Computed values

normal spinel Al2MgO4, +0.75% uniaxial strain along [111] | MACE-MPA-0 (machine-learned potential) | atomic volume: 9.7 Å³ per atom; vs observed: unstrained Al2MgO4 (Fd-3m): volume = 9.87 Å³/atom (diffraction)
tetragonal CsO4PRb2 (I-42m) | optB88-vdW | atomic volume: 20.4 Å³ per atom